Simulation summary

When MoTi3Si3Ge (space group Pm, monoclinic) ((001) biaxial strain, ε∥ = +2%, ε⊥ = 0) is calculated with PBE, the density of states within about 0.2 eV of the Fermi energy is 0.617 states/eV per atom.
When Ta2MoC3 (space group I4/mmm) (-3% uniaxial strain along [100], other dimensions held) is calculated with PBE, the calculated band gap is 0.00 eV.
When GeCSi6 (space group R3, rhombohedral) ((0001) biaxial strain, ε∥ = -3%, ε⊥ = 0) is calculated with PET-OMat-S (machine-learned potential), the elastic strain energy is 19.87 meV per atom and the average in-plane stress (tensile positive) is -6.878 GPa.
When TaRu2Al (space group P4/mmm) is calculated with PBE, the bulk elastic modulus is 229 GPa.
We ran B3LYP on SnSiC2 (space group P-4m2) (on the lattice of GeSiC2) and found that its calculated minimum direct band gap is 3.841 eV.
When ReSSe (space group P-3m1, trigonal) is calculated with PBE+D3(BJ), the a is 3.156 angstrom, the unit cell dimension c is 12.46 angstrom, the volumetric mass density is 9.181 g/cc, the average nearest-neighbor distance ⟨dNN⟩ is 2.434 angstrom, the minimum first-shell coordination distance d_min of Se is 2.584 angstrom and the longest Se–neighbour distance in the first coordination sphere is 2.584 angstrom.
We ran PBE on B1 rubidium chloride and found that its calculated band gap is 4.84 eV. As measured, RbCl (Fm-3m) has a band gap of 8.5 eV (rock salt, mostly low-temperature values).
When monoclinic InSe (space group C2/m) is calculated with r2SCAN+D3(BJ), the orientationally averaged effective hole mass (harmonic average) is 0.316 m₀. Measurements on InSe (γ, R3m) find a hole mass of 0.17 m_e (along c, photoluminescence).
We ran r²SCAN on Ti3TaSi2Ge2 (space group Pmmm, orthorhombic) and found that its density of states within about 0.2 eV of the Fermi energy is 0.543 states/eV per atom.
We ran PBEsol on Sn2ScKO6 (space group P4/mmm, tetragonal) and found that its calculated band gap is 1.47 eV.
When 1T-platinum disulfide is calculated with LDA (remark: doubtful: it relaxed to a cell whose proportions differ from the given one's by over 8%), the volume per atom is 16.5 A^3/atom. In the lab, it shows a volume of 18.26 Å³/atom (diffraction).
We ran PBEsol on antifluorite lithium selenide and found that its static relative permittivity is 7.8.